Calculated properties

Task: estimate the r2SCAN+rVV10 result for La2HfTe5 (space group #62).
Answer: calculated band gap Eg 0.62 eV

Task: estimate the r²SCAN result for Ni2Cd3Si (space group #227).
Answer: calculated band gap Eg 0.00 eV

Q: What does r2SCAN+rVV10 give for AgZn2AlTe4 (space group #111)?
A: The calculated band gap Eg is 1.21 eV.

Task: estimate the r²SCAN result for TiZnGe (space group #139).
Answer: calculated band gap Eg 0.00 eV

Task: estimate the HSE06 result for Li2BiSbO6 (space group #34).
Answer: calculated band gap Eg 2.91 eV

Q: What does r²SCAN give for ordered Hf0.5Zr0.5Ni (space group #51)?
A: The calculated band gap Eg is 0.00 eV.

Task: estimate the HSE06 result for ordered WSe0.5S1.5 (space group #160).
Answer: calculated band gap Eg 1.56 eV

Task: estimate the r²SCAN result for GdAlO3 (space group #194).
Answer: calculated band gap Eg 4.05 eV
Measurements on GdAlO3 (Pnma) find an optical gap of 7.08 eV (host exciton energy).

Task: estimate the PBE0 result for tetragonal HfO2.
Answer: calculated band gap Eg 7.09 eV
As measured, HfO2 (amorphous) has a band gap of 5.7 eV (electron energy loss spectroscopy).

Task: estimate the HSE06 result for Na23LiGe2Si9O32(O2)2 (space group #1).
Answer: calculated band gap Eg 5.12 eV

Task: estimate the r2SCANh result for SrZn15S16 (space group #4).
Answer: calculated band gap Eg 3.40 eV

Q: What does HSE06 give for BaTb2Se4 (space group #62) (remark: 4f levels left out)?
A: The calculated band gap Eg is 2.14 eV.